Computed values

ScBP2 (space group Amm2)
functional: CHGNet 0.3.0 (machine-learned potential)
atomic volume: 15.3 Å3/atom

Al4PAs3 (space group Pmm2), -1.6% biaxial strain in the (001) plane
functional: GFN1-xTB (tight binding)
atomic volume: 21.2 Å3/atom

RuCo2PdSi8 (space group P4/mmm)
functional: SevenNet-l3i5 (machine-learned potential)
remark: doubtful: it relaxed to a cell whose proportions differ from the given one's by over 8%
atomic volume: 14.1 Å3/atom

LiAlSn2P4 (space group I-4), at 1.5 GPa
functional: PBE+D3(BJ)
atomic volume: 22.0 Å3/atom

Cd2Zn2S3Se (space group P3m1)
functional: PET-OMat-S (machine-learned potential)
atomic volume: 24.0 Å3/atom

LaYNb2O8 (space group C2), +1.5% biaxial strain in the (010) plane
functional: DFT-PBEsol
atomic volume: 13.1 Å3/atom

Ge7C (space group Pmn21)
functional: DFT-r2SCAN
atomic volume: 19.9 Å3/atom

GeSi7 (space group R3)
functional: CHGNet 0.3.0 (machine-learned potential)
atomic volume: 19.4 Å3/atom

GaB5N4P2 (space group Amm2), at 1 GPa
functional: PBE+D3(BJ)
atomic volume: 11.6 Å3/atom

W4Mo3N7 (space group P-6m2)
functional: DFT-PBEsol
atomic volume: 10.0 Å3/atom

Nd2NiO4 (space group I4/mmm)
functional: DFT-PBE
remark: not the ground state
atomic volume: 12.8 Å3/atom
observed: volume = 12.96 Å³/atom (diffraction)

VWN2 (space group Pmm2), -0.8% uniaxial strain along [001]
functional: DFT-r2SCAN
atomic volume: 9.4 Å3/atom

rh-indium sesquioxide, -2% biaxial strain in the (0001) plane
functional: PET-OMat-S+D3(BJ) (machine-learned potential)
atomic volume: 12.8 Å3/atom
observed: unstrained In2O3 (R-3c): volume = 12.61 Å³/atom (diffraction)

TiTa3Nb2C3 (space group Cm), -1% biaxial strain in the (001) plane
functional: PET-OMat-S (machine-learned potential)
atomic volume: 13.7 Å3/atom

Ti3MoN2 (space group C2221)
functional: DFT-PBE
atomic volume: 12.5 Å3/atom

Cs4LiFeBr8 (space group P4/mmm)
functional: DFT-PBEsol
atomic volume: 42.6 Å3/atom

zinc-blende germanium carbide, -1% biaxial strain in the (001) plane
functional: revPBE+D3(BJ)
atomic volume: 11.7 Å3/atom

Cd2GeSiO6 (space group R3)
functional: DFT-r2SCAN
atomic volume: 10.8 Å3/atom

NiCdSn8 (space group C222)
functional: revPBE
atomic volume: 26.8 Å3/atom

Mo2CuNiAl8 (space group P4/mmm), -1.2% biaxial strain in the (100) plane
functional: EAM (force field)
atomic volume: 20.0 Å3/atom

1T-titanium(IV) selenide, at 6 GPa
functional: rev-vdW-DF2
atomic volume: 19.2 Å3/atom
observed: TiSe2 (P-3m1) at ambient pressure: volume = 21.60 Å³/atom (diffraction)

MoFe2Al (space group Fm-3m)
functional: WC
remark: not the ground state
atomic volume: 12.2 Å3/atom

CaAl2HfO6 (space group Imm2), +1.2% uniaxial strain along [100]
functional: PET-OMAD-S (machine-learned potential)
atomic volume: 10.0 Å3/atom

CsMnCl3 (caesium manganese chloride) (space group R-3m), +1.5% uniaxial strain along [1-100]
functional: DFT-PBEsol
remark: not the ground state
atomic volume: 27.1 Å3/atom
observed: unstrained CsMnCl3 (R-3m): volume = 27.94 Å³/atom (diffraction)